ThPtP (I4<sub>1</sub>md, tetragonal) was studied in r²SCAN, where its mean atomic volume equals 20.5 Å³/atom. Within GGA-PBE, EuRe<sub>2</sub>B<sub>6</sub> (Cmmm, orthorhombic) is found to have a maximum local magnetic moment of 6.49 Bohr magnetons, a saturation magnetisation μ_0M_s of 0.00 T, an absolute DOS spin polarization at E<sub>F</sub> of 0.0 % and an energy by which FM order is favored over the best competing order of -1 meV per magnetic atom. Within PET-MAD, harmonic, on a structure that the potential relaxed and DFT didn't, RaSrTh2O6 (P21/m) is found to have a lowest Γ-point optical phonon frequency from a machine-learned potential (negative if imaginary) of 32 cm-1, a highest zone-centre mode wavenumber from an ML force field neglecting LO/TO splitting of 706 cm-1, a minimum phonon frequency over cell-doubling q-points with a machine-learned interatomic potential (negative values denote imaginary frequencies) of -15 cm-1, a largest imaginary phonon frequency from a machine-learning potential (given as negative, 0 if none) of -15 cm-1 and a MLIP maximum phonon frequency of 706 cm-1. MoBe<sub>4</sub>C<sub>3</sub> (R-3m, rhombohedral) was studied in r²SCAN, where its E<sub>f</sub> equals -0.17 eV/atom. LiAl(CN2)2 (Pbcn) was studied in an optimally tuned hybrid, where its calculated bandgap equals 6.14 eV. Within r²SCAN, Mg2Ru4IrSi3 (R3m) is found to have a total magnetic moment per atom of 0.00 μ_B/atom. Within r2SCAN linear response, Fe<sub>2</sub>Se<sub>3</sub> (C2/m, monoclinic) is found to have a Curie-Weiss temperature from linear response of -1353 K. Within GGA-PBE, H<sub>3</sub>B<sub>7</sub>O<sub>9</sub> (R3, rhombohedral) is found to have a mean atomic volume of 27.5 Å³/atom. Within r2SCAN+rVV10, PdSe<sub>2</sub> (C2/m, monoclinic) is found to have a total magnetic moment per atom of 0.00 μ_B/atom. GaAlSiO<sub>4</sub> (P6<sub>3</sub>, hexagonal) was studied in GGA-PBE, where its calculated min. direct gap equals 4.02 eV. Within r2SCAN+rVV10, tetragonal TlInTe<sub>2</sub> (I4/mcm, tetragonal) is found to have a shear modulus G of 16 GPa and a tensile modulus of 40 GPa. KAgF<sub>6</sub> (R-3, rhombohedral) was studied in HSE, where its calculated bandgap equals 3.56 eV. KDy2NiO5 (Pnma) was studied in r2SCAN+U, where its E<sub>f</sub> equals -2.76 eV/atom. ScPdAl (Pnma, orthorhombic) was studied in r²SCAN, where its calculated bandgap equals 0.00 eV. Within r²SCAN, BaSr<sub>2</sub>TeO<sub>6</sub> (I-4, tetragonal) is found to have a mean atomic volume of 15.4 Å³/atom. Within r2SCAN+rVV10, CuFeVO<sub>5</sub> (C2/c, monoclinic) is found to have an E<sub>f</sub> of -1.80 eV/atom. EuPdCd (Pnma, orthorhombic) was studied in GGA-PBE, where its total magnetic moment per atom equals 2.33 μ_B/atom. Within r2SCAN+U, Be<sub>2</sub>MnO<sub>4</sub> (C2/m, monoclinic) is found to have an E<sub>f</sub> of -2.49 eV/atom. Within GGA-PBE, Ti<sub>2</sub>MoAl (F-43m, cubic) is found to have a total magnetic moment per atom of 0.00 μ_B/atom. TiAgAu<sub>2</sub>Sn<sub>2</sub> (I-42d, tetragonal) was studied in r²SCAN, where its E<sub>f</sub> equals -0.20 eV/atom. ThCN (C2/c, monoclinic) was studied in r²SCAN, where its mean atomic volume equals 17.0 Å³/atom. Within GGA-PBE, TlYbI<sub>3</sub> (Cmcm, orthorhombic) is found to have a mean atomic volume of 41.4 Å³/atom. BeSiN<sub>2</sub> (P2/m, monoclinic) was studied in GGA-PBE, where its crystallographic density D<sub>x</sub> equals 3.52 g/cm3, its signed distance to the hull of all other phases (positive above) equals 411 meV/atom and its cohesive energy per atom equals 5.50 eV/atom. When BeSiN2 (wurtzite, P63mc) is measured, the density is 3.24 g/cm³ (X-ray density). Within G0W0 with the Wannier-Mott model (from r2SCAN), LiZn2InSe4 (I-42m) is found to have a G0W0-BSE energy of the first direct exciton of 2.81 eV. Ga<sub>2</sub>SiBr<sub>6</sub> (P-1, triclinic) was studied in r2SCAN+D4, where its mean atomic volume equals 34.3 Å³/atom. RhTeCl (P6<sub>3</sub>/mmc, hexagonal) was studied in HSE, where its calculated min. direct gap equals 2.24 eV. Experimentally, RhTeCl (Cm) has a band gap of 0.7 eV (295 K, transmission EELS onset). AlSiTe<sub>3</sub> (R-3, rhombohedral) (gap: HSE06, wavelength: 589, thickness: 500) was studied in r2SCAN+rVV10 with independent particles and HSE06's gap, where its ε<sub>∞</sub> (IPA) equals 9.92. Within r²SCAN, BaIn2Po4 (Cccm) is found to have a mean atomic volume of 41.5 Å³/atom. Rb<sub>3</sub>TlF<sub>6</sub> (P2<sub>1</sub>/c, monoclinic) was studied in r²SCAN, where its calculated bandgap equals 4.48 eV. BaAl<sub>2</sub>Se<sub>4</sub> (Ama2, orthorhombic) was studied in r2SCAN+rVV10, where its crystallographic density D<sub>x</sub> equals 4.21 g/cm3, its signed distance to the hull of all other phases (positive above) equals 18 meV/atom and its cohesive energy per atom equals 4.43 eV/atom. In experiments on BaAl2Se4 (P4/nnc), the density is 4.18 g/cm³ (directly measured density). LuPtI (R-3m, rhombohedral) was studied in r2SCAN+D4, where its E<sub>f</sub> equals -1.21 eV/atom. Within r2SCAN+rVV10, RuPSe (P21/c) is found to have a crystallographic density D<sub>x</sub> of 7.17 g/cm3, a signed distance to the hull of all other phases (positive above) of 154 meV/atom and a cohesive energy per atom of 4.87 eV/atom. Measurements on RuPSe (P21/c) find a density of 7.14 g/cm³ (arsenopyrite type, 298 K, X-ray density).